B12SbP (space group R3m, #160) was studied in PBEsol, where its harmonic average of the effective mass of holes over crystal directions equals 0.651 mₑ, its Voigt–Reuss–Hill shear modulus equals 158.2 GPa, its VRH Young's modulus equals 368.8 GPa, its maximum zone-centre phonon frequency ω_max of the modelled cell equals 1000 cm^-1, its alloy formation enthalpy from the R-3m parent compounds B6Sb and B6P equals 24.16 meV atom⁻¹ and its polycrystalline Poisson's ratio ν (Hill average) equals 0.166.

A freestanding sheet of Ga3SeS2 was studied in TASK (remark: doubtful), where its electron affinity (EA) equals 2.78 eV.

A (010) thin film of Bi5Sb7 (thickness ≈ 13 Å, indexed as {11-20} in the underlying hexagonal cell, P substituted for the outermost Sb) was studied in BEEF-vdW, where its ionization potential equals 4.83 eV.

Within HSE06, UCu2Si2 (space group I4/mmm) is found to have a mean density of states in a window of roughly ±0.2 eV centred on EF of 0.330 states/eV per atom, a spin polarization ratio near the Fermi energy of 55.09 % and a maximum spin magnetic moment on a single atom of 2.383 Bohr magnetons. In experiments on it, the ordered moment is 2 μB (for U, neutron powder diffraction).

The (100) surface of YMnFeSi2 (space group I-4m2, #119) (t_film = 7.7 Å) was studied in HSE06, where its mean density of states in a window of roughly ±0.2 eV centred on EF equals 0.387 states/eV per atom, its spin polarization ratio near the Fermi energy equals 19.19 % and its maximum spin magnetic moment on a single atom equals 3.689 Bohr magnetons.

A neutral interstitial hydrogen atom (H_i) in ordered Rb0.5K0.5IO3 (space group Pm, #6) (30 atoms per supercell, pure elements as reference) was studied in AM05 (remark: doubtful: it includes the strain energy of another functional's geometry), where its E_form equals 2.37 eV.

Within PET-OMat-S+D3(BJ) (machine-learned potential), ordered In0.4Ga0.6As0.6Sb0.4 (space group Imm2, #44) is found to have a Voigt–Reuss–Hill shear modulus of 27.14 GPa, a VRH Young's modulus of 69.68 GPa, a polycrystalline Poisson's ratio ν (Hill average) of 0.284, an empirical Vickers hardness estimate of 4.097 GPa, an isotropic aggregate VP of 4.048 km/s and a speed of sound (shear waves, polycrystal) of 2.224 km/s.

The (100) surface of Y2Pd2Al (space group P4/mbm, #127) (t_film = 11.1 Å) was studied in r²SCAN+SOC, where its mean density of states in a window of roughly ±0.2 eV centred on EF equals 0.607 states/eV per atom.

Within LDA, the (100) surface of WPt4Cu3 (space group I4/mmm, #139) (t_film = 3.9 Å) is found to have a calculated energy gap of 0.00 eV.

Within HSE06, the (100) surface of Zr3W3N4 (space group C2, #5) (t_film = 7.8 Å) is found to have a mean density of states in a window of roughly ±0.2 eV centred on EF of 0.273 states/eV per atom.

YHfGe (space group P4/nmm, #129) was studied in r²SCAN+SOC, where its mean density of states in a window of roughly ±0.4 eV centred on EF equals 0.688 states/eV per atom.

A substitutional gallium impurity at the germanium site (Ga_Ge) in TiGeO4 (space group Cmmm, #65) (sublattice concentration 1/4) was studied in r2SCAN, where its calculated largest energy gap near the Fermi level equals 1.911 eV and its calculated HOMO-LUMO gap equals 0.000 eV.

The (110) surface of Ta4NbIr5 (space group P4/mmm) (8.1 Å film) was studied in r2SCAN, where its surface energy σ equals 3.09 J/m2.

Within PBEsol, the (10-10) surface of RhCo (space group P-3m1, #164) (t_film = 11.3 Å) is found to have a mean density of states in a window of roughly ±0.2 eV centred on EF of 1.387 states/eV per atom, a spin polarization ratio near the Fermi energy of -24.58 % and a maximum spin magnetic moment on a single atom of 1.869 Bohr magnetons.

A (100) thin film of SrMg2PtGa (about 9 Å thick, with indium in place of the outermost gallium) was studied in PBEsol, where its mean density of states in a window of roughly ±0.2 eV centred on EF equals 0.570 states/eV per atom.

Within PBEsol, the (111) surface of Rb2ReI6 (space group Fm-3m, #225) (t_film = 6.5 Å) (remark: not the ground state) is found to have an electron affinity (EA) of 4.52 eV.